DFT results

* 1T-NbSe2 [P-3m1]: LAK density of states within about 0.2 eV of the Fermi level 0.593 states/eV per atom, mean Fermi velocity 4.577 10⁵ m/s
* orthorhombic Br3ClV [Pmn21]: mBEEF density of states within about 0.2 eV of the Fermi level 0.930 states/eV per atom, spin polarisation near the Fermi level 100 %, largest spin moment on one atom 1.255 μB
* rhombohedral indium selenide In4Se3 [R-3m], on the lattice of Bi4Se3: PBEsol density of states within about 0.2 eV of the Fermi level 0.394 states/eV per atom
* L12 Pb3U: PBEsol+SOC (remark: not the ground state; doubtful) density of states within about 0.2 eV of the Fermi level 1.611 states/eV per atom, largest spin moment on one atom 1.683 μB, largest orbital moment on one atom, in size 2.934 μB; vs lab value: ordered moment = 1.7 μB (polycrystal, for U, 4.2 K, powder neutron diffraction)